DFT results

Pb6SnSe7 (I4/mmm) by MACE-MPA-0 (machine-learned potential) -> average volume per atom 30 Å3/atom
WZ InAs, -1.2% biaxial strain in the (11-20) plane by GFN1-xTB (tight binding) -> average volume per atom 28 Å3/atom [experiment: unstrained InAs (F-43m): volume = 27.79 Å³/atom (diffraction)]
alpha-BeCl2 (Ibam, no. 72) by LDA -> average volume per atom 20 Å3/atom [experiment: volume = 22.58 Å³/atom (diffraction)]
ordered AgI0.75Cl0.25 (Pm-3m, no. 221) by GGA-PBE -> average volume per atom 28 Å3/atom
Ta4AlC3 MAX phase, -1.2% biaxial strain in the (0001) plane by CHGNet 0.3.0 (machine-learned potential) -> average volume per atom 13 Å3/atom [experiment: unstrained Ta4AlC3 (P63/mmc): volume = 12.64 Å³/atom (293 K, diffraction)]
HfWO5 (I4mm, no. 107), at 20 GPa by GGA-PBE -> average volume per atom 14 Å3/atom
K3ZnH5 (I4/mcm, no. 140) by PET-MAD-S 1.6 (machine-learned potential) -> average volume per atom 17 Å3/atom [experiment: volume = 17.83 Å³/atom (diffraction)]
YLuAsBi (R3m) by MACE-MPA-0 (machine-learned potential) -> average volume per atom 27 Å3/atom
NbPtSe2Te2 (Pm, no. 6) by PBE+D3(BJ) -> average volume per atom 23 Å3/atom
GaAl2As3 (P3m1) by GGA-PBEsol -> average volume per atom 23 Å3/atom
In3Pb (Cmmm, no. 65) by GGA-PBEsol -> average volume per atom 27 Å3/atom
Fe6PtNi (P4/mmm), -1% biaxial strain in the (001) plane by GGA-PBEsol -> average volume per atom 12 Å3/atom
MnCo2 (P-3m1, no. 164) by MEAM (force field) -> average volume per atom 11 Å3/atom
Ba3HfTi2O9 (P4/mmm, no. 123), +1% uniaxial strain along [001] by GGA-PBE -> average volume per atom 14 Å3/atom
CaTi2SnO6 (Fm-3m, no. 225) by SevenNet-l3i5 (machine-learned potential) -> average volume per atom 12 Å3/atom
MnP-type NiGe by GGA-PBE -> average volume per atom 14 Å3/atom [experiment: volume = 13.40 Å³/atom (diffraction)]
SiSn (P63mc) by r²SCAN -> average volume per atom 27 Å3/atom
CsLuF4 (R-3m, no. 166) by GGA-PBEsol (remark: doubtful) -> average volume per atom 17 Å3/atom
Pb3CdTaP4 (P-43m), at 8 GPa by r²SCAN -> average volume per atom 25 Å3/atom
PbSnSe2 (R-3m) by PET-OMat-S (machine-learned potential) -> average volume per atom 29 Å3/atom
L12 Fe3Pt (Pm-3m), at 9 GPa by GGA-PBE -> average volume per atom 12 Å3/atom [experiment: Fe3Pt (Pm-3m) at ambient pressure: volume = 12.97 Å³/atom (diffraction)]
ZrPtS2Se2 (P2/m) by PBE+D3(BJ) -> average volume per atom 21 Å3/atom
ordered Rb0.5Na0.5H2N (Pm, no. 6), at 3 GPa by LDA -> average volume per atom 11 Å3/atom
Ni2ZnGe (Fm-3m, no. 225) by GGA-PBE -> average volume per atom 12 Å3/atom
TiMoN2 (P-6m2, no. 187), +0.8% biaxial strain in the (0001) plane by GGA-PBE -> average volume per atom 10 Å3/atom
CdPb3SeTe3 (P4/mmm, no. 123) by PW91 -> average volume per atom 33 Å3/atom
B4As3Sb (Cm, no. 8), -3% biaxial strain in the (001) plane by GGA-PBEsol -> average volume per atom 14 Å3/atom
TiRuIrAl (P4mm, no. 99), +1.5% uniaxial strain along [001] by GGA-PBE -> average volume per atom 14 Å3/atom
AlTaO4 (Cmc21) by SevenNet-l3i5 (machine-learned potential) -> average volume per atom 12 Å3/atom [experiment: AlTaO4 (C2/m): volume = 11.73 Å³/atom (diffraction)]
GeZrO3 (Pm-3m), at 6 GPa by GGA-PBEsol -> average volume per atom 13 Å3/atom
GeS (R3m, no. 160) by GGA-PBE -> average volume per atom 21 Å3/atom [experiment: GeS (Pnma): volume = 20.54 Å³/atom (diffraction)]
CuZn3O4 (C2/m, no. 12), -1.5% biaxial strain in the (001) plane by LDA -> average volume per atom 9 Å3/atom